Simulation summary

DFT-PBEsol run on CuGaW2O8 [P2], (001) biaxial strain, ε = +1.5% finished: calculated smallest direct gap = 0.617 eV
DFT-HSE06 run on Sc8InGaAl2N12 [P-1] finished: calculated smallest direct gap = 1.877 eV
DFT-PBEsol run on Pb2Hg3S5 [I-4m2] finished: length of lattice vector a = 4.273 Å, lattice parameter c = 31.50 Å, volumetric mass density = 6.794 g/cc, mean nearest-neighbour distance = 2.633 Å, minimum distance from Hg to its nearest neighbors = 2.558 Å, distance from Hg to its farthest first-shell neighbor = 2.559 Å
DFT-PBEsol run on zinc-blende NiO [F-43m] finished: density of states within about 0.2 eV of the Fermi energy = 0.941 states/eV per atom, avg. Fermi velocity v_F = 2.684 10⁵ m/s, spin polarisation near the Fermi level = -40.11 %, G_Hill = 21.38 GPa, E_VRH = 61.44 GPa, C11 = 173.9 GPa; vs experiment: NiO (Fm-3m): shear modulus = 84 GPa (298 K, fully dense), Young's modulus = 231.9 GPa (single crystal, 298 K)
DFT-HSE06 run on Ge finished: calculated smallest direct gap = 0.178 eV
HSE06@PBE run on ordered Al0.75Ga0.25P [P-43m], (111) biaxial strain, ε = -0.8% finished: calculated smallest direct gap = 2.274 eV
DFT-PBEsol run on NiBi2 [C2/m], (001) biaxial strain, ε = -2.4% finished: density of states within about 0.2 eV of the Fermi energy = 0.486 states/eV per atom
PBE+U run on MnGaBO4 [Ccc2] finished: highest spin magnetic moment among all atomic sites = 4.650 Bohr magnetons
r²SCAN+rVV10 run on t-Se, (0001) biaxial strain, ε = +0.5% finished: strain energy E_s = -0.012 meV/atom, average in-plane stress (σ_xx + σ_yy)/2 (tensile > 0) = 0.105 GPa
DFT-r2SCAN run on Ti3Ni4 [R-3] finished: length of lattice vector a = 11.16 Å, lattice parameter c = 5.010 Å, volumetric mass density = 6.976 g/cc, mean nearest-neighbour distance = 2.432 Å, minimum distance from Ti to its nearest neighbors = 2.420 Å, distance from Ti to its farthest first-shell neighbor = 2.904 Å; vs experiment: a = 11.24, c = 5.077 Å (diffraction)
SevenNet-l3i5+D3(BJ) (machine-learned potential) run on Ba2SrTi3O9 [Pmm2], -2.4% uniaxial strain along [001] finished: volume per atom = 12.6 A^3/atom
DFT-PBE run on NaAuH2O2 [Pm], at 12 GPa (remark: doubtful: the cell's symmetry or starting geometry may have kept it from a lower structure) finished: density of states within about 0.2 eV of the Fermi energy = 0.089 states/eV per atom
PET-OMAD-S+D3(BJ) (machine-learned potential) run on BiI3 [P-31m] finished: volume per atom = 37.8 A^3/atom; vs experiment: BiI3 (R-3): volume = 42.23 Å³/atom (diffraction)
r²SCAN+D3(BJ) run on HgBr [I4/mmm], +1.6% [100] uniaxial strain finished: lattice parameter c = 11.29 Å, volumetric mass density = 7.649 g/cc, mean nearest-neighbour distance = 2.588 Å, minimum distance from Hg to its nearest neighbors = 2.588 Å, distance from Hg to its farthest first-shell neighbor = 2.592 Å, strain averaged over the two transverse directions = -0.771 %; vs experiment: unstrained HgBr (I4/mmm): a = 4.667, c = 11.138 Å, density = 7.51 g/cm³
DFT-PBEsol run on HfZrSiGe [Pm] finished: mean bond length between the Zr site and its 7 nearest neighbours = 2.780 Å
DFT (LDA) run on WMo2N3 [P-6m2], -2% uniaxial strain along [0001] finished: calculated band-gap energy = 0.00 eV